## Cu2InGaTe2Se2 in No. 42
SevenNet-l3i5 (machine-learned potential) results
remark: without LO-TO splitting
highest zone-center phonon: 220 cm⁻¹

## BaSr5Si2O10 in No. 42
DFT (LDA) results
theoretical smallest direct gap: 3.485 eV

## CaSnO3 in No. 148
DFT-PBEsol results
static dielectric constant: 11
measured: CaSnO3 (perovskite, Pnma): static permittivity = 14 (ceramic, 293 K, at 1 MHz)

## ordered BeTe0.75Se0.25 in No. 38, biaxially strained by +3% in the (010) plane, cell otherwise fixed
HISS results
lowest optical phonon at the zone centre (negative if imaginary): 39.66 cm⁻¹

## La8AgAuAl2 in No. 139, [100], [001] shear strain component = +1.5%
hybrid DFT (HSE06) results
theoretical band gap: 0.0 eV

## lithium niobate-type ZnGeO3, [1-100], [11-20] shear strain component = +5.4%
DFT (r2SCAN) results
lowest optical phonon at the zone centre (negative if imaginary): 125.4 cm⁻¹
mean electronic relative permittivity: 4.302
long-wavelength refractive index (mean over directions): 2.074

## CdZnSeTe in No. 25, (001)-plane biaxial strain: +2%
DFT (r2SCAN) results
lattice constant a: 4.375 Å
lattice constant b: 4.432 Å
lattice constant c: 5.991 Å
density: 5.495 g/cm³
mean distance to the nearest neighbour: 2.598 Å
shortest distance from Cd to its first shell of neighbours: 2.677 Å

## Y2CuGa in No. 225
DFT (LDA) results
density of states within about 0.2 eV of the Fermi level: 0.855 states/eV per atom
mean Fermi velocity: 2.206 10⁵ m/s
shear modulus (Hill average): 36.14 GPa
Young's modulus (Hill average): 94.41 GPa
elastic constant C11: 117.1 GPa
elastic constant C12: 63.12 GPa

## BaAu3Ga in No. 107
DFT (r2SCAN) results
formation energy: -0.6 eV per atom

## Ag2AuSF2 in No. 15
DFT-PBEsol results
mean distance from Ag to its 2 nearest neighbours: 2.411 Å
mean distance from Au to its 2 nearest neighbours: 2.197 Å

## GaAlPN in P-4m2
PET-OMAD-S (machine-learned potential) results
remark: without LO-TO splitting
highest zone-center phonon: 557 cm⁻¹

## Y2IrAuC in No. 123
DFT (r2SCAN) results
theoretical band gap: 0.0 eV

## Na2TiCrSe4 in No. 10
MACE-MPA-0 (machine-learned potential) results
volume: 22 Å³ per atom

## CaCu2SiP in I4mm
rSCAN results
formation energy: -0.6 eV per atom

## RbTaN2 in No. 166
SevenNet-0 (machine-learned potential) results
formation energy: -0.7 eV per atom

## HfVSe2Te2 in No. 10
HSE06+D3(BJ) results
remark: without LO-TO splitting
highest zone-center phonon: 262 cm⁻¹

## Ge3C in No. 166, biaxially strained by +2.4% in the (0001) plane, cell otherwise fixed
hybrid DFT (HSE06) results
theoretical band gap: 0.0 eV

## WNi3 in No. 139
DFT (r2SCAN) results
lattice constant a: 3.550 Å
lattice constant c: 7.357 Å
density: 12.90 g/cm³
mean distance to the nearest neighbour: 2.510 Å
shortest distance from W to another atom: 2.510 Å

## MnFeCoSn in No. 47, in the unit cell of MnCoRuSn
DFT-PBEsol results
magnetic moment: 1.3 μB per atom
measured: unstrained MnFeCoSn (F-43m): saturation moment per atom = 1.025 μB (5 K, SQUID-VSM magnetometry)

## BaS3 in P-421m
AM05 results
volume: 24 Å³ per atom
measured: BaS3 (P21212): volume = 24.16 Å³/atom (diffraction)

## ordered CdSe0.125Te0.875 in No. 111
N12 results
formation energy: -0.4 eV per atom

## Ca4TiSiO8 in No. 65
hybrid DFT (HSE06) results
formation energy: -3.1 eV per atom

## BaAg2Sn3 in No. 191
DFT (r2SCAN) results
elastic constant C33: 109.3 GPa
elastic constant C44: 10.81 GPa
Poisson's ratio (Hill average): 0.386
longitudinal speed of sound in a polycrystal: 3.100 km/s
transverse speed of sound in a polycrystal: 1.334 km/s
elastic Debye temperature: 149.4 K

## Pd3FeZn2 in No. 123
hybrid DFT (HSE06) results
volume: 14 Å³ per atom